PBE0 gives γ-MgH2 [Pbcn] a theoretical smallest direct gap of 5.617 eV.
PET-OMat-S (machine-learned potential) gives Pd6CuAuIn2 [P-1] (-0.8% biaxial strain in the (001) plane) an energy relative to the unstrained cell of 1.568 meV/atom and a mean in-plane stress, positive in tension of -1.970 GPa.
HSE06 predicts that α-TeO2 [P41212] (uniaxial strain ε = -1% along [001]) has a theoretical smallest direct gap of 4.211 eV. As measured, unstrained TeO2 (alpha-TeO2 (paratellurite), P41212) has a smallest direct gap of 3.79 eV (powder, diffuse reflectance spectroscopy).
B3PW91 gives Lu3IrO6 [R-3] a theoretical band gap of 4.18 eV.
LDA gives ordered Mg0.5Zn0.5O [Pm] a volume of 11.6 Å³ per atom.
HSE06 gives BaCa2Sn4 [Immm] a density of states within about 0.2 eV of the Fermi level of 0.361 states/eV per atom, a shear modulus (Hill average) of 19.24 GPa, a Young's modulus (Hill average) of 49.03 GPa, a Poisson's ratio (Hill average) of 0.274, a longitudinal speed of sound in a polycrystal of 3.517 km/s and a transverse speed of sound in a polycrystal of 1.962 km/s.
PBEsol predicts that VIr [P4/mmm] (on the lattice of VCu) has a bulk modulus of 480 GPa.
mBEEF gives Hf4ZrS9Te [P3m1] a density of states within about 0.4 eV of the Fermi level of 0.178 states/eV per atom.
PBEsol predicts that LiInC [P63/mmc] (remark: without LO-TO splitting) has a highest zone-center phonon frequency of 541 cm⁻¹.
PBEsol predicts that GdCr2Ge2 [I4/mmm] has a bulk modulus of 107 GPa.
MS2 gives Al2SSeTe [P1] (P1 site ordering, fraction of unlike pairs = 52%) a theoretical band gap of 2.04 eV.
PBEsol gives InAl2B2BiSb4 [Imm2] a formation energy of 0.27 eV per atom.